First-principles data

compound  space group  functional  volume [Å³/atom]  lab value
Mn2PdB  Cmcm  r²SCAN  12  -
Sc2TiN3  P-3m1  r²SCAN  11  -
Nb4CrSi3  I4/mcm  r²SCAN  15  -
ordered Hf0.5Ti2.5N2  C2/m  r²SCAN  12  -
SiAsS  P-1  vdW-DF3-opt2  23  -
ZrWO4  P-1  r²SCAN  12  -
Ti2Sn3O10  P-42_1m  HSE06  11  -
TiVC  I-42d  r²SCAN  12  -
CaZrSi2O7  C2  r²SCAN  12  volume 12.38 Å³/atom (diffraction)
Ra6Sr7H26  C2/m  r²SCAN  19  -
La3Si2  P4/mbm  PBEsol  27  -
Hf3CuSi3  C2/m  r²SCAN  16  -
olivine-type Mg2SnS4  -  r²SCAN  22  -
Ag6SiF12  P-1  r²SCAN  14  -
LaMn2Ge2  I4/mmm  r²SCAN  20  -
epsilon-Hf3N2  -  r²SCAN  14  -